First-principles data

| compound | symmetry | method | calculated electronic band gap [eV] | experiment |
|---|---|---|---|---|
| lutetium orthophosphate (LuPO4) | #88 | HSE06 | 7.83 | LuPO4 (I41/amd): optical gap = 8.6 eV (host exciton creation energy) |